DFT results

- hexagonal BaNiO3 (barium nickelate) [P63mc, hexagonal], substitutional Ge impurity at the Ni site, 1/6 substitution: hybrid DFT (HSE06) calculated largest spacing between adjacent energy levels near the Fermi level 3.260 eV, calculated energy separation between the highest filled and lowest empty states 3.260 eV
- RuB2 [Pmmn]: r2SCAN+rVV10 electronic density of states near the Fermi level (within about 0.2 eV) 0.193 states/eV per atom
- tetragonal TiNb2Mo3 [P4/mmm, tetragonal], (110) surface, t_film = 4.5 Å: HSE03 calculated energy band gap 0.0 eV
- monoclinic Sr2ZnPAs [P21/m, monoclinic], (100) surface, t_film = 14.1 Å: SOGGA (remark: doubtful: it includes the strain energy of another functional's geometry) surface energy 0.4 J/m²
- Fe3Co4Si [I4/mmm], neutral Fe vacancy (8-fold site), 32-atom cell, from the pure elements: r2SCAN+rVV10 (remark: doubtful: it includes the strain energy of another functional's geometry) formation energy E_f 2.2 eV
- orthorhombic FeSi2 (iron disilicide) [Cmce, orthorhombic]: DFT (r2SCAN) lattice parameter a 9.815 Å, unit-cell parameter b 7.704 Å, length of lattice vector c 7.755 Å [experimental value: a = 9.877, b = 7.8, c = 7.832 Å (300 K, neutron powder diffraction, on the paper's own axes)]
- tetragonal Ca2RuPt3Si4 [P-4m2, tetragonal], neutral Pt vacancy (5-fold site), 30-atom simulation cell: DFT (r2SCAN) average displacement of first-nearest-neighbor atoms away from the defect site -0.178 Å, largest host-atom relaxation distance 0.268 Å
- triclinic HgAlGaTe2Se2 [P1, triclinic]: DFT (r2SCAN) Debye temperature derived from elastic moduli 194.1 K
- Ti3Nb3GeSi2, thin (10-10)-oriented layer, film thickness ~12 Å, plane indexed on the ordered lattice: hybrid DFT (HSE06) calculated energy band gap 0.0 eV
- monoclinic AgGaP2Se4S2 [C2, monoclinic]: r2SCAN+D3(BJ) photon energy at which the absorption coefficient reaches 10 μm⁻¹ 2.526 eV, reflectance at 589 nm 27.42 %, real part of the complex refractive index at 589 nm 3.186, optical constant k at λ = 589 nm 0.190, real part of the complex refractive index at 193 nm 2.486, optical constant k at λ = 193 nm 1.786
- Cu2HgIn2S5 [Cm], (010) surface, 7.9 Å film: hybrid DFT (HSE06) valence band maximum below the vacuum level 5.8 eV
- cubic Pd7Ge [Fm-3m, cubic], substitutional Ga impurity at the Ge site, 1/4 substitution: DFT (r2SCAN) lattice parameter a 7.807 Å, doped-site bond distance d_avg, averaged over the 12 nearest neighbours 2.758 Å, atomic volume change ΔΩ/Ω0 -0.116 %
- tetragonal Ca5Zn4Ga [P4/mmm, tetragonal]: hybrid DFT (HSE06) calculated energy band gap 0.0 eV
- tetragonal Ba2CuO2F2 [I4/mmm, tetragonal], neutral Ba on the Cu site, 35-atom simulation cell: r2SCAN+SOC electronic density of states near the Fermi level (within about 0.4 eV) 0.086 states/eV per atom
- trigonal TiMoS2Se2 [P3m1, trigonal], neutral Mo vacancy, 24-atom simulation cell: rVV10 (remark: doubtful: the cell, or its vacuum, may be too small for this result) electronic density of states near the Fermi level (within about 0.4 eV) 0.524 states/eV per atom
- triclinic Sn3Sb6Te7Se5 [P1, triclinic]: r2SCAN+rVV10 mean atomic volume 30 Å³ per atom
- trigonal Ca2Ni3CuSi2 [P3m1, trigonal], (11-20) surface, t_film = 7.9 Å: HSE12s calculated energy band gap 0.0 eV
- trigonal InSbCl6 [P312, trigonal], neutral Cl vacancy, 24-atom simulation cell: HSE06+D3(BJ) (remark: doubtful) calculated largest spacing between adjacent energy levels near the Fermi level 1.296 eV
- trigonal InGa4BP6 [P3m1, trigonal], neutral Ga on the In site, 48-atom simulation cell: TASK calculated largest spacing between adjacent energy levels near the Fermi level 0.863 eV, calculated energy separation between the highest filled and lowest empty states 0.863 eV
- ZrHf2Se3S3 [Cm]: r2SCAN+D3(BJ) mean atomic volume 24 Å³ per atom
- CrP4 [C2/c]: DFT (LDA) calculated energy band gap 0.0 eV
- cubic LiTaIrAl [F-43m, cubic]: DFT (r2SCAN) CBM effective mass 0.33 mₑ
- trigonal YIrBi [P31m, trigonal], neutral Bi vacancy, 27-atom simulation cell: DFT (r2SCAN) largest host-atom relaxation distance 0.211 Å
- monoclinic V4AgAuS8 [Cm, monoclinic]: DFT (LDA) electronic density of states near the Fermi level (within about 0.4 eV) 0.593 states/eV per atom
- trigonal Ti4Cr2C3N3 [P3m1, trigonal], neutral Ti on the Cr site (next to 3 C and 3 N), 48-atom cell, μi = μi(pure element): r2SCAN+rVV10 formation energy E_f -2.2 eV
- rhombohedral ScHfN2 [R-3m, rhombohedral], (11-20) surface, t_film = 6.3 Å: DFT-PBEsol (remark: doubtful) electronic density of states near the Fermi level (within about 0.2 eV) 0.556 states/eV per atom
- IrNi6Cu [P4/mmm], Mn substituting for Ir, 1 in 4: r2SCAN+rVV10 electronic density of states near the Fermi level (within about 0.4 eV) 0.963 states/eV per atom, spin polarization P close to the Fermi level -51.63 %, total spin moment per cell 22.95 μ_B, maximum local spin moment 3.712 μ_B
- trigonal Ga3NPAs [P3m1, trigonal]: DFT (r2SCAN) lattice parameter a 3.701 Å, length of lattice vector c 18.13 Å
- PbCdSn2S4 [Imma]: DFT (LDA) calculated energy band gap 0.0 eV
- triclinic CaLa2RhS2O4 [P-1, triclinic]: SevenNet-0 (machine-learned potential) mean atomic volume 17 Å³ per atom
- rhombohedral MoNi2Si3 [R3m, rhombohedral]: DFT-PBEsol elastic stiffness coefficient c33 284.3 GPa, elastic stiffness coefficient c44 90.56 GPa, Hill-averaged Poisson ratio 0.318, longitudinal sound speed in the polycrystalline material 6.834 km s⁻¹, speed of sound (shear waves, polycrystal) 3.530 km s⁻¹, Debye temperature derived from elastic moduli 493.9 K
- MgZnO2 [I41/amd], (001) surface, 4.3 Å film: PET-OMat-S (machine-learned potential) surface energy 0.7 J/m²